AgRhO2 (R-3m): calculated and measured properties

Lattice constant a
- calculated, r²SCAN: 3.05 Å
- calculated, GGA-PBEsol: 2.989 Å
- expt.: 3.069 Å (powder X-ray diffraction)

Band gap
- calculated, SCAN: 0.47 eV
- calculated, r²SCAN: 0.35 eV
- calculated, mBJ: 1.05 eV
- calculated, WC: 0.00 eV
- calculated, GGA-PBEsol: 0.00 eV
- expt.: 1.7 eV (optical gap, the onset of absorption, at an unstated temperature, by diffuse reflectance, on a powder in KBr)

Lattice constant c
- calculated, r²SCAN: 17.73 Å
- calculated, GGA-PBEsol: 18.56 Å
- expt.: 18.591 Å (powder X-ray diffraction)